Computed values

Task: estimate the SevenNet-0 (machine-learned potential) result for the Si_Ga defect in zinc-blende gallium nitride (1-in-16 replacement).
Answer: substitutional energy -1.0 eV

Q: What does PBE give for Bi2NiPd [P-3m1]?
A: The bulk elastic modulus is 91 GPa.

Q: What does PBEsol give for the In_Mo defect in MoNbN2 [P-6m2] (1-in-9 replacement)?
A: The average DOS within approximately ±0.4 eV of the Fermi level is 0.394 states/eV per atom.

Task: estimate the PET-OMat-S (machine-learned potential) result for the (100) surface of TiSiO4 [Cmmm] (6.3 Å film).
Answer: surface energy γ 0.4 J m⁻²

Q: What does LDA give for a (110)-oriented tetragonal lanthanum dicarbide surface (film thickness 11.2 Å)?
A: The work function Φ is 2.8 eV.

Q: What does HSE06 give for a sheet of BAs [P63/mmc] (2 layers)?
A: The calculated Eg is 0.6 eV.
In experiments on bulk BAs (zincblende, F-43m), the band gap is 1.83 eV (single crystal, UV-Vis transmission).

Q: What does PET-OMAD-S (machine-learned potential) give for GeCSi10 [Cm] (remark: doubtful: the cell and its end members may not have kept one structure)?
A: The mixing energy relative to GeSi5 and CSi5 in the C2/m structure is -71.38 meV/atom.

Q: What does PBEsol give for a (001)-oriented tetragonal rutile tin dioxide surface (film thickness 4.8 Å)?
A: The conduction band minimum below the vacuum level is 5.7 eV.
When SnO2 (P42/mnm) is measured, the electron affinity is 4.8 eV.

Q: What does MACE-MPA-0 (machine-learned potential) give for barium iron niobate [P4/mmm] (remark: not the ground state)?
A: The bulk elastic modulus is 138 GPa.

Q: What does PBEsol give for a 2D form of Sn3S2TeSe3 (remark: doubtful: the cell and its end members may not have kept one structure)?
A: The ΔE_mix vs. isostructural 2D Sn3S2Se4 and 2D Sn3S2Te4 is 6.813 meV/atom.

Q: What does PBE give for the Sr_K defect (14-fold site) in trigonal Cr2NaK3O8 (1-in-6 replacement)?
A: The net magnetic moment of the simulation cell (spin only) is 1 μB and the largest atomic spin magnetic moment is 0.494 μB.

Q: What does PBEsol give for the neutral V_Ga defect (6-fold site) in AlGaO3 [Cm] (30-atom cell, chemical potentials of the pure elements)?
A: The defect formation enthalpy ΔHf is 9.6 eV.

Q: What does PBEsol give for a neutral In vacancy in InN [F-43m] (32-atom cell)?
A: The average outward breathing displacement of the defect's nearest neighbours is 0.230 angstrom and the maximum host-atom displacement Δr_max is 0.230 angstrom.

Q: What does PBE give for a (100)-oriented α-cadmium sulfate surface [Pmn21] (film thickness 6.6 Å)?
A: The conduction band minimum below the vacuum level is 4.7 eV.

Task: estimate the revTPSS result for AgScGe [P-62m].
Answer: average DOS within approximately ±0.4 eV of the Fermi level 0.235 states/eV per atom

Task: estimate the PBE result for a (100)-oriented WTaO4 surface [Cmmm] (film thickness 3.5 Å).
Answer: surface energy γ 1.1 J m⁻²